Computed values

When ordered AlAs0.25P0.75 (No. 215) is calculated with DFT (PBE), the calculated band gap is 1.35 eV.
When VPd3Ni2Ge3 (No. 38) is calculated with DFT (PBEsol), the calculated band gap is 0.00 eV.
When a (100) slab of YSc5N6 (No. 12) (14.6 Å thin film) is calculated with DFT (PBE), the calculated band gap is 0.00 eV.
When ordered Hf0.5Zr0.5O2 (No. 4) is calculated with DFT (PBE), the calculated band gap is 3.76 eV.
When a sheet of 2H-SnS2 (P-3m1) (1 layer) is calculated with DFT-LDA, the calculated band gap is 1.39 eV. In experiments on SnS2 (P-3m1), the band gap is 2.27 eV (monolayer).
When a (010) slab of M'-type YTaO4 (5.5 Å thin film) is calculated with DFT (PBE), the calculated band gap is 4.68 eV. Measurements on bulk YTaO4 (P2/c) find a band gap of 5.1 eV (powder, absorption edge and luminescence excitation).
We ran DFT-LDA on a (001) slab of baddeleyite-type HfO2 (10.5 Å thin film) and found that its calculated band gap is 4.09 eV. As measured, bulk HfO2 (monoclinic, P21/c) has a band gap of 5.7 eV.
We ran LAK on LiNbO3 (No. 12) and found that its calculated band gap is 4.14 eV. Experiment gives LiNbO3 (trigonal, R3c) a band gap of 4.0 eV.
We ran DFT (PBEsol) on KLiTa2O6 (No. 25) and found that its calculated band gap is 2.15 eV.
When tetragonal MgH2 is calculated with HSE06@PBE, the calculated band gap is 4.80 eV.
We ran WC on Li2TaNbS6 (No. 146) and found that its calculated band gap is 0.82 eV.
When HfSn3Ge2Si2O16 (C2) is calculated with PBE0@PBE, the calculated band gap is 4.58 eV.